Computed values

## SnSi4C3Ge2 [R3m], (11-20) surface, 5.3 Å film
WC results
theoretical electronic band gap: 0.00 eV

## monoclinic CaV2O6 [C2/m, monoclinic], (110) surface, d_slab = 13.8 Å
r2SCAN results
theoretical electronic band gap: 2.77 eV

## trigonal ordered Ga0.75Al0.25As [P3m1, trigonal], (11-20) surface, d_slab = 10.0 Å
LDA results
theoretical electronic band gap: 1.30 eV
experiment: Ga0.75Al0.25As (alloy, F-43m): band gap = 1.81 eV (film, 300 K, direct, reflectivity)

## orthorhombic HfIrSi2 [Pmn21, orthorhombic], (100) surface, d_slab = 12.1 Å
PBE results
theoretical electronic band gap: 0.00 eV

## orthorhombic ZrPtSiGe [Pmn21, orthorhombic]
WC results
theoretical electronic band gap: 0.00 eV

## LiCuInGaO4 [P3m1]
PBEsol results
remark: doubtful: the gap is so narrow that the bands may be crossed or inverted
theoretical electronic band gap: 0.12 eV

## Ti3Al [P63/mmc]
PBE results
theoretical electronic band gap: 0.00 eV
experiment: band gap = 0 eV (metallic, no gap)

## tetradymite-type Bi2Se2Te, isolated sheet, thickness of 3 layers
LDA results
theoretical electronic band gap: 0.55 eV
experiment: bulk Bi2Se2Te (alloy, R-3m): band gap = 0.25 eV (ARPES at 10-80 K)

## MoSSe [P63mc], sheet, 2 layers
LDA results
theoretical electronic band gap: 0.88 eV
experiment: MoSSe (P3m1): band gap = 1.96 eV (film, 1 layer, 13 K, scanning tunnelling spectroscopy)

## monoclinic TiIrBr6 [C2, monoclinic], isolated sheet, number of layers: 1
LDA results
remark: doubtful: the gap is so narrow that the bands may be crossed or inverted
theoretical electronic band gap: 0.03 eV

## monoclinic MgCd2C3N6 [C2/m, monoclinic], (010) surface, d_slab = 10.3 Å
HSE06@PBE results
theoretical electronic band gap: 3.39 eV

## MoTe4Br [P-1], sheet, 2 layers
HSE06 results
theoretical electronic band gap: 1.43 eV

## rhombohedral ordered Mo0.75W0.25SSe [R3m, rhombohedral], isolated sheet, thickness of 2 layers
PBE+D3(BJ) results
theoretical electronic band gap: 0.86 eV

## orthorhombic ordered Ge0.5Si0.5O2 [C2221, orthorhombic], (110) surface, d_slab = 10.0 Å
PBE0@PBE results
theoretical electronic band gap: 6.47 eV

## rock-salt PbTe [Fm-3m, cubic]
WC results
theoretical electronic band gap: 0.73 eV
experiment: band gap = 0.31 eV (cubic, 298 K)

## cubic BaTiO3
r2SCAN results
theoretical electronic band gap: 2.17 eV
experiment: band gap = 3.41 eV (thermal gap from high-temperature equilibrium conductivity (above 600 C), conductivity minimum vs PO2)

## monoclinic In2S2Se [C2, monoclinic], (100) surface, d_slab = 14.8 Å
r2SCAN+D3(BJ) results
theoretical electronic band gap: 0.86 eV

## TiWCN [P3m1]
HSE06 results
theoretical electronic band gap: 0.00 eV

## monoclinic ordered Ga0.25Al0.75N [Cm, monoclinic]
r2SCAN0 results
theoretical electronic band gap: 5.97 eV
experiment: Ga0.25Al0.75N (alloy, wurtzite, P63mc): band gap = 5.25 eV (film, 300 K, deep-UV photoluminescence)

## triclinic ordered Hf0.5Zr0.5Br3.5Cl0.5 [P1, triclinic]
r2SCAN results
theoretical electronic band gap: 3.15 eV

## ZrTi2V2N5 [Immm]
SCAN results
theoretical electronic band gap: 0.00 eV

## monoclinic W2MoS3Se3 [Cm, monoclinic], isolated sheet, thickness of 2 layers
HSE06@PBE results
theoretical electronic band gap: 1.74 eV

## monoclinic CoAs2 [P21/c, monoclinic], (001) surface, d_slab = 10.6 Å
PBEsol results
theoretical electronic band gap: 0.00 eV
experiment: bulk CoAs2 (P21/c): band gap = 0.35 eV (thermal gap, approximate)

## monoclinic ZrTi2SnS8 [P2, monoclinic], isolated sheet, thickness of 2 layers
HSE06 results
remark: doubtful: the cells may differ in a second way, such as a distortion that only some of them made, so their differences needn't come from the stated change
theoretical electronic band gap: 1.06 eV